SCAN predicts that GaAlAsSb (R3m) has a mean atomic volume of 25.6 Å³ per atom.
revPBE predicts that MgCd5S3Se3 (P3m1) has an effective mass of electrons of 0.12 mₑ.
PBE+D3(BJ) gives WVSSe3 (P3m1) a magnetic moment of 0.15 μB/atom.
SevenNet-l3i5 (machine-learned potential) predicts that SnZrSi2O8 (I-4m2) has a single-crystal elastic constant C44 of 80.82 GPa, a Poisson's ratio (Voigt–Reuss–Hill average) of 0.308, a polycrystalline longitudinal elastic wave velocity v_l of 7.953 km s⁻¹, a polycrystalline shear wave velocity of 4.191 km s⁻¹ and a Debye temperature from elastic constants of 623.9 K.
DFT-LDA gives cesium manganese iodide (P63/mmc) (+1% biaxial strain in the (0001) plane) a maximum spin magnetic moment on a single atom of 4.697 Bohr magnetons. In the lab, unstrained CsMnI3 (P63/mmc) shows an ordered moment of 3.7 μB (for Mn, at a low temperature, by neutron scattering).
GGA-PBE predicts that Cu2PbGeSe4 (I-4) has a mean atomic volume of 26.2 Å³ per atom.
GGA-PBEsol gives LaAgTa2O7 (I-4m2) (-3% uniaxial strain along [110]) (remark: doubtful) a hole conductivity effective mass (directional harmonic mean) of 6.079 mₑ.
HSE06@PBE gives Mg6CdZnO8 (P4/mmm) (+1.5% biaxial strain in the (001) plane) a computed direct gap E_g,dir of 4.347 eV.
r²SCAN gives GaAlSb2 (Cm) an a of 14.44 Å, a b-axis length of 4.360 Å, a lattice constant c of 12.31 Å, a theoretical density of 4.835 g/cm^3, an average nearest-neighbor distance ⟨d_NN⟩ of 2.662 Å and a conventional unit cell angle β of 115.2 deg.
Tersoff (force field) gives SiGe (P-6m2) (remark: without LO-TO splitting) a highest Γ-point phonon frequency of 507 cm^-1. When Si0.5Ge0.5 (diamond-type random alloy, Fd-3m) is measured, the highest zone-centre phonon is 490 cm⁻¹ (film, 300 K, Raman scattering).
PBE+SOC predicts that GaAl2Sb3 (P3m1) has a mean atomic volume of 30.1 Å³ per atom.
GGA-PBEsol gives TiTaO4 (Cmmm) (+1% biaxial strain in the (100) plane, other dimensions held) an average nearest-neighbor distance ⟨d_NN⟩ of 2.008 Å, a shortest Ti–neighbor distance in the first coordination shell of 1.996 Å and a distance from titanium to the furthest atom in its first coordination sphere of 2.048 Å.
optB88-vdW gives Zr2S3Se (P3m1) (remark: doubtful) a density of states within about 0.2 eV of the Fermi energy of 0.145 states/eV per atom.
GLLB-SC predicts that LiScAs2O7 (C2) (+2.4% uniaxial strain along [100]) has an effective mass of electrons of 0.66 mₑ.
r²SCAN gives Mg4Fe6O13 (Fmm2) a magnetic moment of 0.00 μB/atom.
WC gives ScSn3Ge4 (Pm-3m) a mean atomic volume of 22.8 Å³ per atom.
GGA-PBEsol predicts that TiSi3O8 (Cmmm) (-1.6% biaxial strain in the (100) plane) has a distance from titanium to the furthest atom in its first coordination sphere of 1.912 Å and an ε_⊥ (normal to the (100) plane) of 0.731 %.
GGA-PBE predicts that Ge3Si3N8 (C2) (-1% biaxial strain in the (010) plane) has a distance from silicon to the furthest atom in its first coordination sphere of 1.768 Å and an ε_⊥ (normal to the (010) plane) of 1.061 %.
GGA-PBE predicts that SnGeSi4N8 (Pm) (-2.4% uniaxial strain along [100]) has an effective mass of electrons of 0.42 mₑ.
GGA-PBEsol predicts that CaTiCl5 (C2/c) (+1.5% uniaxial strain along [001]) has a maximum spin magnetic moment on a single atom of 0.762 Bohr magnetons, an elastic strain energy of 0.836 meV per atom and a σ (uniaxial, tension positive) of 0.904 GPa.
SevenNet-l3i5 (machine-learned potential) predicts that MgCu2 Laves phase (at 10 GPa) has a minimum optical phonon frequency ω_min at the Γ point (imaginary modes negative) of 83.16 cm^-1.
r²SCAN predicts that ZnCo2Ge (Fm-3m) has a minimum optical phonon frequency ω_min at the Γ point (imaginary modes negative) of 202.1 cm^-1.
GGA-PBE predicts that a two-dimensional crystal of GeSnSe4 (+1.6% biaxial strain in its plane) has an elastic strain energy of 5.032 meV per atom and a mean normal membrane stress (tension positive) of 1.218 N/m.
GGA-PBE predicts that Ba2ZnBiSb (Ima2) (+1.2% biaxial strain in the (100) plane) (remark: doubtful: the gap is so narrow that the bands may be inverted) has an effective mass of electrons of 0.60 mₑ.
MACE-MPA-0 (machine-learned potential) gives Li2TaNbO6 (C2) (remark: without LO-TO splitting) a highest Γ-point phonon frequency of 725 cm^-1.
SevenNet-0 (machine-learned potential) gives HfWN (P31m) a mean atomic volume of 13.8 Å³ per atom.
GGA-PBEsol gives Ba2TiRuO6 (P4/mmm) (-1% biaxial strain in the (001) plane) (remark: doubtful) a maximum spin magnetic moment on a single atom of 0.190 Bohr magnetons.
WC predicts that W3Al (Pm-3n) has a density of states within about 0.2 eV of the Fermi energy of 0.416 states/eV per atom.
DFT-LDA gives YAlN2 (P-4m2) a hole conductivity effective mass (directional harmonic mean) of 1.162 mₑ.
WC predicts that Ca2P (R-3m) (-1.5% biaxial strain in the (0001) plane, other dimensions held) has a density of states within about 0.2 eV of the Fermi energy of 0.596 states/eV per atom and a ⟨v_F⟩ of 3.003 10⁵ m/s.
r²SCAN predicts that InPbSi (P63/mmc) (at 1 GPa) has a computed electronic band gap of 0.00 eV.
MACE-MPA-0 (machine-learned potential) predicts that chromium monosilicide (Pm-3m) has a formation energy per atom of -0.08 eV/atom. Measurements on CrSi (P213) find a formation enthalpy of -15 kcal/mol (298 K).